Simulation summary

With PET-OMat-S+D3(BJ) (machine-learned potential), we obtain for C20H10N2 (space group P-1) (at 2 GPa) a volume of 8.9 Å³ per atom. As measured, C20H10N2 (P-1) at ambient pressure has a volume of 10.24 Å³/atom (100 K, diffraction).

With r²SCAN, we obtain for Ru3PtPdNi7 (space group No. 69) a density of states within about 0.4 eV of the Fermi level of 1.645 states/eV per atom.

Calculations on FeRhCu (space group P4/nmm) with GGA-PBEsol yield an energy of formation of 0.08 eV per atom.

With PET-OMat-S (machine-learned potential), we obtain for KAcFeH6 (space group No. 156) a volume of 11.8 Å³ per atom.